DFT (PBEsol) run on As1 Mg1 Na1 (#187) finished: volume = 25.6 Å³ per atom; vs observed: As1 Mg1 Na1 (P4/nmm): volume 23.26 Å³/atom (diffraction)
r2SCAN meta-GGA run on Bi2 Br1 S4 Sc1 (#12) finished: lowest optical phonon at the zone centre (negative if imaginary) = 41.01 cm⁻¹
DFT (PBEsol) run on Zn3CdAl4As4O4 (P1) finished: volume = 16.8 Å³ per atom
PET-MAD-S 1.6 (machine-learned potential) run on Al1 As6 In6 P1 (#160) (remark: without LO-TO splitting) finished: highest zone-center phonon = 421 cm⁻¹
rev-vdW-DF2 run on As2 La3 P1 (#71) finished: computed band gap = 0.00 eV
HSE06 hybrid DFT run on Ge3 N8 Si1 Sn2 (#160), uniaxial ε_[0001] = +1.5%, ε⊥ = 0 finished: computed smallest direct gap = 2.576 eV
r2SCAN meta-GGA run on Ga1 O2 P1 S2 (#1) finished: hole mass (harmonic mean over directions) = 1.233 m_e
r2SCAN meta-GGA run on Ga5 In1 P3 Sb3 (#156), (11-20) in-plane biaxial strain of -1% finished: volume = 25.0 Å³ per atom